formula & space group & system & method & calculated minimum direct energy gap [eV] & measured \\
\hline
ZnMg$_5$O$_6$ & P31m & shear strain of +2.25% between the [11-20] and [0001] directions & HSE06@PBE & 4.550 & - \\
Y$_5$LaO$_9$ & Cm & - & HSE06@PBE & 5.749 & - \\
SnSi$_9$ & I-4m2 & ε_[001] = +1%, uniaxial & WC & 0.221 & - \\
AlScBiLaO$_6$ & I-4 & - & GGA-PBE & 2.448 & - \\
Ga3AlAs4 & I-42m & +1.5% biaxial strain in the (100) plane & HSE06@PBE & 1.344 & Ga0.75Al0.25As (alloy, F-43m): band gap = 1.81 eV (film, 300 K, direct, reflectivity) \\
diamond-cubic Ge & Fd-3m & - & SCAN & 0.159 & - \\
AlScP$_2$ & P3m1 & P = 4 GPa & GW (G₀W₀@PBE) & 2.660 & - \\
SnZrPb$_2$O$_6$ & P4/mmm & constrained to the Pb$_2$TiSnO$_6$ lattice & r2SCANh & 3.642 & - \\
W$_4$Se$_5$Te$_3$ & Cm & - & PBE+D3(BJ) & 1.003 & - \\
Ge3Si3N8 & Imm2 & - & HSE06@PBE & 3.265 & - \\
SnO$_2$ & Fd-3m & - & GGA-PBEsol & 1.832 & SnO2 (P42/mnm): band gap = 3.6 eV (300 K, optical) \\
Cs$_2$FCl & R-3m & - & HSE06@PBE & 6.279 & - \\